Within LDA, MgSc (Pm-3m) is found to have a volume of 21.6 Å³ per atom. Within PBEsol+D3(BJ), ZnCd3Te4 (P-43m) is found to have a shear modulus (Hill average) of 16.02 GPa, a Young's modulus (Hill average) of 43.35 GPa, an elastic constant C11 of 62.04 GPa, an elastic constant C12 of 42.79 GPa and an elastic constant C44 of 22.53 GPa. BaCl2 (P-62m) (uniaxially strained by -0.5% along [11-20]) was studied in LAK, where its hole mass (harmonic mean over directions) equals 1.206 m_e. Mo6Cu7 (R-3m) (+1% (0001) biaxial strain) was studied in LDA, where its volume equals 12.8 Å³ per atom. As measured, ZrO2 (Pca21) has a volume of 11.28 Å³/atom (diffraction). ferroelectric orthorhombic ZrO2 was studied in PET-MAD-S 1.6 (machine-learned potential), where its volume equals 11.4 Å³ per atom. Within PBEsol, Zr3CN2 (P-3m1) (-0.75% biaxial strain in the (11-20) plane) is found to have a density of states within about 0.2 eV of the Fermi level of 0.300 states/eV per atom, an energy relative to the unstrained cell of 2.287 meV/atom and a mean in-plane stress, positive in tension of -4.028 GPa. Li2ClBr (P3m1) was studied in revPBE+D3(BJ), where its lowest optical phonon at the zone centre (negative if imaginary) equals 55.33 cm⁻¹ and its mean electronic relative permittivity equals 2.653. Within PBEsol, a two-dimensional crystal of In3Al2GaSe4Te2 (uniaxially strained by +3% along a shortest lattice vector) is found to have an ionization energy of 5.68 eV. Within PET-MAD-S 1.6 (machine-learned potential), CaNi2Ge2 (I4/mmm) is found to have a volume of 16.4 Å³ per atom. Experiment gives ZrSiO4 (phase not stated) a band gap of 6.5 eV. Within HSE06@PBE, ZrSiO4 (Imm2) is found to have a theoretical band gap of 6.46 eV. Within PBE, AgFeO2 (Cmcm) is found to have a magnetic moment of 0.00 μB per atom. CoNi2Ti2As4 (Cmce) was studied in PBE, where its magnetic moment equals 0.00 μB per atom. simple cubic As was studied in PBEsol+D3(BJ), where its density of states within about 0.2 eV of the Fermi level equals 0.407 states/eV per atom, its mean Fermi velocity equals 16.23 10⁵ m/s and its energy relative to the Cmce structure equals -3.20 meV/atom. RbKAl2F8 (Cmmm) was studied in PBEsol, where its lattice constant a equals 7.213 Å, its lattice constant b equals 7.214 Å, its lattice constant c equals 6.247 Å, its density equals 3.377 g/cm³ and its mean distance to the nearest neighbour equals 1.986 Å. In experiments on LiTaO3 (R3c), the band gap is 4.7 eV. Within GW (G0W0@PBEsol), LiNbO3-type LiTaO3 is found to have a theoretical band gap of 5.51 eV. Within PET-OMat-S (machine-learned potential), VW2GeSi5 (I4mm) (remark: without LO-TO splitting) is found to have a highest zone-center phonon of 405 cm⁻¹. Within r2SCAN+SOC, wurtzite GeC (initial structure: wurtzite) is found to have an energy relative to the P3m1 structure of 3.56 meV/atom. Measurements on YZn (Pm-3m) find a C11 of 94 GPa, a C12 of 46.5 GPa (single crystal, single-crystal measurement) and a C44 of 47.3 GPa (single crystal, single-crystal measurement). Within PBE, B2 YZn is found to have a density of states within about 0.2 eV of the Fermi level of 1.153 states/eV per atom, a shear modulus (Hill average) of 30.85 GPa, a Young's modulus (Hill average) of 78.42 GPa, an elastic constant C11 of 79.83 GPa, an elastic constant C12 of 45.67 GPa and an elastic constant C44 of 45.81 GPa. Within LDA (VWN), TiSe2 (P-3m1) (in the SnSe2 lattice) (remark: doubtful) is found to have a density of states within about 0.2 eV of the Fermi level of 0.339 states/eV per atom. A two-dimensional crystal of ZrS2 was studied in LDA (VWN), where its theoretical smallest direct gap equals 1.566 eV. Within EDIP (force field), Si-III (+3% (001) biaxial strain) is found to have a lowest optical phonon at the zone centre (negative if imaginary) of 62.19 cm⁻¹. As measured, unstrained KTaO3 (Pm-3m) has a smallest direct gap of 4.35 eV (single crystal, spectroscopic ellipsometry). Within GW (G0W0@LDA), KTaO3 (Pm-3m) (-2.4% biaxial strain in the (001) plane) is found to have a theoretical smallest direct gap of 4.370 eV. Within PBE+D3(BJ), SnSSe (P2/m) is found to have a lowest optical phonon at the zone centre (negative if imaginary) of 63.73 cm⁻¹. Experiment gives SnS (Fm-3m) a volume of 24.39 Å³/atom (diffraction). rock salt SnS (Fm-3m) was studied in PW91, where its volume equals 24.8 Å³ per atom. Within PBEsol, Li4Zr2SiGeO10 (P-4m2) is found to have a volume of 11.2 Å³ per atom. Hf2CSi (R-3m) was studied in PBE, where its volume equals 15.6 Å³ per atom. VO (I4/mmm) was studied in PBE+U, where its largest spin moment on one atom equals 2.507 μB. Within GW (G0W0@PBE), In2AlP2As (P3m1) (+3% biaxial strain in the (0001) plane) is found to have a theoretical band gap of 0.89 eV. AuCuSn2 (P3m1) was studied in PBE, where its lattice constant a equals 4.311 Å, its lattice constant c equals 16.03 Å, its density equals 9.613 g/cm³ and its mean distance to the nearest neighbour equals 2.694 Å. Within LDA, a sheet of Tl2O is found to have a theoretical smallest direct gap of 0.692 eV. Within GW (G0W0@PBE), tetragonal PbTiO3 (P4mm) (uniaxially strained by +1.5% along [110]) is found to have a theoretical smallest direct gap of 4.544 eV. Within WC, a sheet of As2Se3 is found to have a theoretical smallest direct gap of 0.858 eV.